DFT results

Q: What does PBEsol give for Co4GaAl3 (space group Pmmm)?
A: The volume is 11.3 Å³ per atom.

Task: estimate the MEAM (force field) result for rock-salt aluminium nitride (-1.5% biaxial strain in the (111) plane).
Answer: volume 8.3 Å³ per atom
When unstrained AlN (P63mc) is measured, the volume is 10.43 Å³/atom (diffraction).

Task: estimate the MS2 result for the Ru-Rh compound Ru$_{7}$Rh (space group No. 225).
Answer: N(E) within ~0.2 eV of E$_{F}$ 0.953 states/eV per atom

Task: estimate the evGW@r2SCAN result for C$_{2}$HgN$_{2}$Te$_{2}$ (space group No. 14).
Answer: calculated bandgap energy 3.85 eV